Simulation summary

According to SG4, Ta2NbMn3Co3Ga3 (Imm2) has a volume of 12.7 Å³ per atom.

At the LDA level, Ir3P3I5Cl (P31m) shows a volume of 23.8 Å³ per atom.

According to LDA, TlPF6 (R-3m) (-0.8% biaxial strain in the (0001) plane) has a volume of 13.2 Å³ per atom. Experimentally, unstrained TlPF6 (Pa-3) has a volume of 15.64 Å³/atom (diffraction).

According to rVV10, C2H6Zn (P2_1/c) (at p = 1.5 GPa) has a volume of 8.6 Å³ per atom.

At the PBEsol level, Al4NPAs2 (Amm2) shows a volume of 18.5 Å³ per atom.

According to PBEsol, Sn2PbSi5 (tin lead silicide) (Cm) has a volume of 25.5 Å³ per atom.

At the vdW-DF-cx level, ZnCdGeS4 (I-4) shows a volume of 21.8 Å³ per atom.

At the PBEsol level, FeSi2 (iron disilicide) (Fm-3m) ((001) in-plane biaxial strain of +2.4%) shows a volume of 12.9 Å³ per atom. In experiments on unstrained FeSi2 (P4/mmm), the volume is 12.88 Å³/atom (diffraction).